First-principles data

GeSi5C5Sn (space group P3m1), -0.8% biaxial strain in the (0001) plane / PBEsol+D3(BJ) / D(E) averaged from about 0.4 eV below to about 0.4 eV above E_F 0.116 states/eV per atom
Hf4N (space group Pm-3m) / PBEsol / ν_VRH 0.261 / longitudinal wave speed c_L in a polycrystal 4.536 km s⁻¹ / S-wave velocity of the polycrystalline material 2.581 km s⁻¹ / Debye temperature derived from elastic moduli 328.1 K
Rb4I3BrF4 (space group Amm2), [001] axis strained uniaxially by +1% / PBEsol / computed minimum direct band gap 1.680 eV
ordered Zn0.75Cd0.25 (space group R-3m) / PET-OMat-S (machine-learned potential) / ΔE_f 0.06 eV per atom
BiSBr (space group P21/m) / evGW@r2SCAN / computed minimum direct band gap 3.132 eV; vs experimental value: BiSBr (Pnma): smallest direct gap = 2.03 eV (film, photothermal deflection spectroscopy)
CaSiF6 (calcium fluorosilicate) (space group Fm-3m) / PBEsol (remark: without LO-TO splitting) / top zone-centre optical mode 710 cm-1
SrNi2Si2N (space group I4/mmm), +3% uniaxial strain along [100] / r2SCAN / minimum optical phonon frequency ω_min at the Γ point (imaginary modes negative) 137.1 cm-1
Al2Cu2S3Te (space group C2) / PET-MAD-S 1.6 (machine-learned potential) / minimum optical phonon frequency ω_min at the Γ point (imaginary modes negative) 66.18 cm-1
Hf2Si2SeS (space group P4mm) / PET-OMAD-S (machine-learned potential) / ΔE_f -1.16 eV per atom
Al3In2N2Sb3 (space group R3m) / PET-OMat-S (machine-learned potential) / C11 -213.3 GPa / C12 300.8 GPa / C13 49.09 GPa / C33 117.5 GPa / C44 11.79 GPa
Al3B2As5 (space group R3m), +1.2% isotropic strain within the (10-10) plane / HSE06 / unit-cell edge length c 47.49 Å / mass density 4.077 g/cc / average nearest-neighbor distance ⟨d_NN⟩ 2.249 Å / shortest B–neighbor distance in the first coordination shell 2.078 Å / maximum distance from B to its first-shell neighbors 2.282 Å / strain along the (10-10) plane normal -0.635 %
Be2CdSSe2 (space group Cmc21) / HSE06 / computed minimum direct band gap 3.598 eV
Cd5Se3Te2 (space group R3m), +1.5% uniaxial strain along [0001] / HSE06 (remark: without LO-TO splitting) / top zone-centre optical mode 192 cm-1
NaAg3TiS4 (space group P-43m) / M08-SO / computed electronic band gap 4.44 eV
Pb2CdSSe2 (space group Cmc21) / PBEsol (remark: doubtful: two programs disagree under PBEsol) / hole effective mass (harmonic mean over directions) 0.353 mₑ
PdTa4 (space group Fmmm) / EAM (force field) (remark: doubtful: it relaxed to a cell whose proportions differ from the given one's by over 8%) / bulk elastic modulus 179 GPa